DFT results

Task: estimate the r2SCAN result for YbCo₂Ga₂ (space group I4/mmm) (biaxially strained by -1% in the (001) plane) (remark: doubtful: the average over energy may be far from the value at the Fermi level itself, and can even change the other way).
Answer: average DOS within approximately ±0.2 eV of the Fermi level 1.900 states/eV per atom

Task: estimate the PBEsol result for IrC₆N₆H₃ (space group P-31m).
Answer: formation energy 0.20 eV per atom

Q: What does HSE06+D3(BJ) give for C₆H₆BrNO (space group P2₁)?
A: The calculated bandgap energy is 4.86 eV.

Q: What does PBEsol+D3(BJ) give for Sr (space group Im-3m)?
A: The cell volume per atom is 48.2 Å³ per atom.
Experiment gives Sr (Fm-3m) a volume of 56.32 Å³/atom (diffraction).